Calculated properties

Crystal & Space group & System & Functional & Remark & Result & measured \\
\hline
Al₂NiRu & P4/mmm & - & PBEsol & - & E_f -0.69 eV atom⁻¹ & - \\
TaNb2P3 & Immm & - & LAK & - & D(E) averaged from about 0.2 eV below to about 0.2 eV above E_F 0.615 states/eV per atom & - \\
galena (lead sulfide) & - & at a pressure of 2 GPa & SCAN & - & volume 25.5 Å^3/atom & PbS (Fm-3m) at ambient pressure: volume 25.86 Å³/atom (120 K, diffraction) \\
AgF₆KV & F-43m & - & PBE+U & - & total magnetic moment per atom 0.11 Bohr magnetons per atom & - \\
NbP₂Ta & Imm2 & -2.4% biaxial strain parallel to (010) & PBE & - & unit cell dimension a 3.253 angstrom; cell parameter along the b axis 3.419 angstrom; unit cell dimension c 11.15 angstrom; crystal density 8.993 g cm⁻³; avg. NN distance r_NN 2.512 angstrom; shortest Ta–X distance (X in the first shell) 2.527 angstrom & - \\
CoCu₅Sn₂ & Pmm2 & at a pressure of 2.5 GPa & PBE & - & longest Cu bond length in the first coordination shell 3.005 angstrom; (V − V_0)/V_0 -1.999 % & - \\
HgSeTeZn & R3m & - & r²SCAN0 & - & computed bandgap energy 1.27 eV & - \\
AgK₅S₃ & P-62m & - & r²SCAN+rVV10 & without LO-TO splitting & ω_max(Γ) 260 cm^-1 & - \\
hafnium monosilicide & Fm-3m & - & PBEsol & - & volume 18.6 Å^3/atom & HfSi (Pnma): volume 16.97 Å³/atom (diffraction) \\
nickel oxide & R-3m & - & PBEsol & - & isotropic shear modulus μ (Hill approximation) 76.97 GPa; Young's modulus E in the Hill approximation 207.2 GPa; elastic constant C11 325.0 GPa; elastic constant C12 165.9 GPa; elastic constant C13 186.3 GPa; elastic constant C33 288.4 GPa & shear modulus 89.5 GPa (trigonal, single crystal, 300 K, Hill average from single-crystal constants, ultrasonic pulse), Young's modulus 231.9 GPa (single crystal, 298 K, Voigt-Reuss-Hill average of measured pseudocubic elastic constants) \\
Fe₅Ni₃ & C2 & under uniaxial strain of -1.5% in the [010] direction & PET-OMat-S (machine-learned potential) & - & volume 11.3 Å^3/atom & - \\
tetragonal silicon disulfide & - & under uniaxial strain of -4.5% in the [100] direction & r2SCAN & without LO-TO splitting & ω_max(Γ) 548 cm^-1 & unstrained SiS2 (bulk chain structure of edge-sharing tetrahedra, Ibam): highest zone-centre phonon 630 cm⁻¹ (Raman) \\